formula	space group	system	method	remark	result	lab value
zinc-blende Sn0.5Ge0.5	-	(110) slab, d_slab = 8.6 Å, hydrogen termination	DFT-LDA	-	EA 4.02 eV	-
trigonal LiAg2Cl2Br	P3m1, No. 156	(11-20) slab, t_film = 3.8 Å	DFT (PBE)	-	EA 3.45 eV	-
monoclinic Ga3InAl2P6	Cm, No. 8	-	DFT (PBE)	doubtful: it includes the strain energy of another functional's geometry	formation enthalpy -0.31 eV atom⁻¹	-
rutile-type SiO2	-	neutral V_Si, 24-atom host supercell, O-rich regime	WC	doubtful: it includes the strain energy of another functional's geometry	defect formation energy 5.89 eV	-
tetragonal MoO2	-	(001) slab, t_film = 6.3 Å	PET-OMat-S (machine-learned potential)	doubtful: the cells may differ in a second way, such as a distortion that only some of them made, so their differences needn't come from the stated change	surface formation energy 1.45 J/m²	-
Cu2Sb	P4/nmm	Ge substituting for Sb, 1 in 8	r2SCAN+SOC	doubtful: it includes the strain energy of another functional's geometry	ΔE_sub 0.29 eV	-
rhombohedral GaScMgO4	R3m, No. 160	-	SevenNet-0 (machine-learned potential)	-	bulk modulus B 149 GPa	-
monoclinic CuCo	C2/m, No. 12	(100) slab, t_film = 16.5 Å	EAM (force field)	-	surface formation energy 1.69 J/m²	-
rock-salt TaC	Fm-3m	neutral C vacancy, 32-atom cell, C-rich	MACE-MPA-0 (machine-learned potential)	-	defect formation energy 0.23 eV	-
hexagonal ordered InSe0.5S0.5	P6_3mc, No. 186	-	MACE-MPA-0+D3(BJ) (machine-learned potential)	-	bulk modulus B 35 GPa	-
ZrNCl	-	I substituting for Cl in a sheet, 1 in 8	PBE+D2	doubtful	EA 4.52 eV	-
orthorhombic PtRhO4	Cmmm, No. 65	(010) slab, t_film = 6.4 Å	DFT (PBE)	-	average DOS within approximately ±0.2 eV of the Fermi level 0.657 states/eV per atom	-
hexagonal Sn3Zn2O8	P6_3mc, No. 186	Sb_Zn (4-fold site), 1-in-4 replacement	SCAN	-	theoretical widest band gap in the vicinity of the Fermi level 0.753 eV; theoretical HOMO-LUMO gap 0.000 eV	-
monoclinic Nb2Ti4C3N3	Pm, No. 6	-	DFT (PBEsol)	-	formation enthalpy -1.27 eV atom⁻¹	-
rhombohedral ordered Al0.75In0.25	R-3m, No. 166	ε_biaxial = -1.5%, strain plane (111)	DFT (PBE)	-	average DOS within approximately ±0.4 eV of the Fermi level 0.444 states/eV per atom	-
Zn2MgO3	-	(010) film, ~15 Å thick ({110} of the parent cubic lattice), outermost Zn replaced by Co	DFT (r2SCAN)	-	net magnetic moment μ 0.33 μB/atom	-
triclinic Mn3Na2O7	P-1, No. 2	N_O (site 5 of 7), 1-in-14 replacement	PBE+rVV10L	doubtful: it includes the strain energy of another functional's geometry	ΔE_sub 3.75 eV	-
Bi3SbSe3Te3	Cm	(010) surface, 8.5 Å film	DFT (PBEsol)	-	ionization potential (IP) 4.85 eV	-
cubic Ta	Im-3m, No. 229	(110) slab, t_film = 9.3 Å	DFT (r2SCAN)	-	electron work function 4.94 eV	work function 4.8 eV (single crystal, (110) face, linear temperature fit extrapolated to 0 K, thermionic emission)
B2 GaIr	-	neutral Ga_Ir, 32-atom host supercell, Ir-rich regime	PET-OMat-S (machine-learned potential)	-	defect formation energy 2.55 eV	-
laffittite (HgAgAsS3)	-	neutral V_Hg, simulation box of 36 atoms	DFT (PBEsol)	-	theoretical widest band gap in the vicinity of the Fermi level 1.143 eV; theoretical HOMO-LUMO gap 0.000 eV	undoped HgAgAsS3 (Cc): optical gap 1.9 eV (at an unstated temperature)
InGa3Se4	Cm	-	PBE+D3(BJ)	-	theoretical minimum direct energy gap 0.578 eV	-
AgFeAs	P4/nmm	(001) surface, 18.0 Å film	DFT (PBEsol)	doubtful	electron work function 3.65 eV	-
Ba2Sr2HfNbTi2O12	P-4m2	-	DFT (PBE)	-	theoretical electronic band gap 0.00 eV	-
ZnO	-	(10-10) slab, t_film = 8.4 Å	GLLB-SC	-	theoretical electronic band gap 2.66 eV	bulk ZnO (P63mc): band gap 3.4 eV (0 K)
Li2MnO2	P-3m1	(0001) surface, 10.5 Å film	DFT (PBEsol)	doubtful	theoretical electronic band gap 0.17 eV	-
hexagonal Mo3SnW4S16	P-6m2, No. 187	-	PBE+D3(BJ)	-	volume per atom 18.0 Å³/atom	-
monoclinic ordered CoGe0.5Si0.5	P2_1, No. 4	(100) slab, t_film = 9.1 Å	DFT (PBEsol)	doubtful: it includes the strain energy of another functional's geometry	surface formation energy 1.79 J/m²	-
antifluorite Li2Te	-	(110) slab, t_film = 11.5 Å	HSE06@PBE	-	EA 2.25 eV	-
orthorhombic NiCoB2	Pmc2_1, No. 26	-	PET-OMat-S (machine-learned potential)	-	Voigt–Reuss–Hill shear modulus 119.3 GPa; VRH-averaged elastic modulus E 313.1 GPa	-
tetragonal ordered PbS0.5Se0.5	P4/mmm, No. 123	(110) slab, t_film = 9.0 Å	DFT-LDA	-	theoretical minimum direct energy gap 0.618 eV	bulk PbS0.5Se0.5 (alloy, Fm-3m): band gap 0.33 eV (300 K)
WMoSe2Te2	P3m1	-	rev-vdW-DF2	-	theoretical widest band gap in the vicinity of the Fermi level 0.509 eV; theoretical HOMO-LUMO gap 0.509 eV	-